First-principles data

At the PET-OMat-S (machine-learned potential) level, gamma-lithium aluminate shows an atomic volume of 10.7 A^3/atom. Experiment gives LiAlO2 (P41212) a volume of 10.43 Å³/atom (345 K, diffraction).

According to GGA-PBEsol, an As-for-Sn substitution in ordered TiGaSn₀.₅Ge₀.₅ in No. 99 (substitution level 1/4) has a DOS near E_F (about ±0.4 eV) of 0.514 states/eV per atom.

According to HSE06@PBE, a sheet of In2TeSe in R3m (2 layers) (remark: doubtful) has an E_vac − E_CBM of 4.03 eV.

At the HSE06@PBE level, ordered AlP₀.₅As₀.₅ in No. 115 shows a theoretical electronic band gap of 1.91 eV.

At the r2SCAN+D3(BJ)-ATM level, a neutral Mg antisite on the Ti site in a sheet of magnesium titanate (30-atom simulation cell) (remark: doubtful) shows an ionisation energy of 4.84 eV.

According to GGA-PBE, ordered Mg₀.₅Zn₀.₅Sn₀.₅Si₀.₅N₂ in No. 82 has an atomic volume of 12.3 A^3/atom.

According to PET-MAD-S 1.6 (machine-learned potential), the (100) surface of Sc3In2N5 in C2/m (4.7 Å film) has a surface energy of 3.12 J m⁻².

According to DFT-LDA, a (010)-oriented ScCoSi surface in No. 62 (3.9 Å thick film) has a mean nearest-neighbour (NN) spacing of 2.265 Å, a slab thickness d between the centres of the outermost atoms of 2.249 Å and a smallest interatomic separation of 2.191 Å.